Simulation summary

Compound, Space group, System, expt., Method, Calculated bandgap energy [eV]
GaBNP, P3m1, -, -, GW (G0W0@PBE), 1.38
NaLi2Sb, P63mc, -, -, WC, 0.80
alpha-cristobalite SiO2, P41212, -, SiO2 (phase not stated): band gap = 9.0 eV (300 K), HSE06 hybrid DFT, 7.42
BiSbSTe2, R3m, "sheet, 1 layer", -, r2SCAN+rVV10, 1.03
SnGa2Cd3O8, "Cm, no. 8", -, -, GGA-PBEsol, 0.48
chalcopyrite copper aluminum ditelluride, -, -, band gap = 2.06 eV, HSE06 hybrid DFT, 1.93
Rh2O3(II)-type alumina(010) surface, -, t_film = 9.6 Å, bulk Al2O3 (R-3c): band gap = 8.8 eV, r2SCAN meta-GGA, 3.17
zinc-blende tin carbide, -, -, -, PBE+D3, 0.79